| Formula | Symmetry | System | Functional | Theoretical band gap [eV] | expt. |
|---|---|---|---|---|---|
| MnIr2Si | Fm-3m | - | PBEsol+SOC | 0.00 | - |
| C9H6FNO3Se | P-1 | - | HSE06+D3 | 4.01 | - |
| Zr$_2$WS$_2$Se$_4$ | No. 156 | - | HSE06 | 0.00 | - |
| PdSe2 | Pa-3 | at 2 GPa | HSE06 | 0.00 | PdSe2 (layered pentagonal, Pbca) at ambient pressure: band gap 0.49 eV (300 K, photoconductor spectral response) |
| PtSi | Pnma | on the lattice of PuSi | r2SCAN | 0.00 | unstrained PtSi (phase not stated): band gap 0 eV (metallic, no gap) |
| Nb$_2$MoReSe$_8$ | No. 156 | (0001)-plane biaxial strain: -2% | SCAN+rVV10 | 0.00 | - |
| Zr$_2$NbCo$_2$ | No. 71 | - | PBEsol+DMFT | 0.00 | - |
| HgZn$_4$SeTe$_4$ | No. 8 | at 3 GPa | HSE06 | 1.53 | - |